Calculated properties

Formula  Space group  Theory  Volume per atom [Å^3/atom]  experimental value
tetragonal tricalcium aluminate (Ca3Al2O6)  I4/mmm  hybrid DFT (HSE06)  11.5  Ca3Al2O6 (Pm-3m): volume = 13.43 Å³/atom (diffraction)